* Al1 La3 Te6 [Cmc2_1, No. 36]: r2SCAN+rVV10 formation energy from the elements -1.5 eV per atom
* F12 K1 Pd4 [Im-3, No. 204]: DFT (r2SCAN) formation energy from the elements -1.6 eV per atom
* Ca6 O8 Sn1 [Fm-3m, No. 225]: DFT (r2SCAN) formation energy from the elements -3.0 eV per atom
* Ag1 Se2 Tm1 [P2_12_12_1, No. 19]: DFT (r2SCAN) formation energy from the elements -1.4 eV per atom
* ε-Ti2N [P4_2/mnm, No. 136]: r2SCAN+rVV10 formation energy from the elements -1.5 eV per atom [measured: formation enthalpy -397.4 kJ/mol (handbook value quoted as experimental)]
* Pr1 S3 Tl3 [P2_1/m, No. 11]: hybrid DFT (HSE06) formation energy from the elements -1.1 eV per atom
* Ni3Ti-type HfPd3: DFT (r2SCAN) formation energy from the elements -0.9 eV per atom [measured: formation enthalpy -354 kJ/mol (powder, direct synthesis calorimetry)]
* Ge1 Li2 Mg1 O4 [Pmn2_1, No. 31]: r2SCANh formation energy from the elements -2.4 eV per atom
* Cd2 S1 Se1 [R3m, No. 160]: HSE06+D3 formation energy from the elements -0.7 eV per atom
* O10 Sr4 Zr3 [Pbca, No. 61]: hybrid DFT (HSE06) formation energy from the elements -3.3 eV per atom
* cubic antiperovskite La3AlN: r2SCAN+rVV10 formation energy from the elements -0.9 eV per atom
* Bi1 Nb1 Ti2 [P4_2/mmc, No. 131]: r2SCAN+rVV10 formation energy from the elements -0.1 eV per atom
* Ho2 S1 [Pnma, No. 62]: DFT (r2SCAN) formation energy from the elements -1.5 eV per atom
* Ti8CN3 [C2/m]: DFT (r2SCAN) formation energy from the elements -1.2 eV per atom
* Dy1 Ir2 Si2 [P4/nmm, No. 129]: DFT (r2SCAN) formation energy from the elements -1.2 eV per atom
* Y3InO6 [R-3]: HSEsol formation energy from the elements -3.3 eV per atom
* Cd2 In2 Pt3 [R-3m, No. 166]: DFT (r2SCAN) formation energy from the elements -0.5 eV per atom
* K1 O14 P3 U2 [Pbcn, No. 60]: DFT (r2SCAN) formation energy from the elements -2.8 eV per atom
* Ag1 In1 Mg1 Se3 [Cm, No. 8]: r2SCAN+rVV10 formation energy from the elements -0.8 eV per atom
* N4 Ti2 Y3 [P-3m1, No. 164]: rev-vdW-DF2 formation energy from the elements -1.6 eV per atom
* Heusler Co2MnSb [Fm-3m]: DFT (r2SCAN) formation energy from the elements -0.2 eV per atom
* GeSi2O6 [C2/c]: DFT (r2SCAN) formation energy from the elements -2.6 eV per atom
* Co2Ga2Ge [P-3m1]: DFT (r2SCAN) formation energy from the elements -0.1 eV per atom
* F3 Y1 [P-3c1, No. 165]: r2SCAN0 formation energy from the elements -4.6 eV per atom [measured: F3 Y1 (Pnma): formation enthalpy -1770.8 kJ/mol]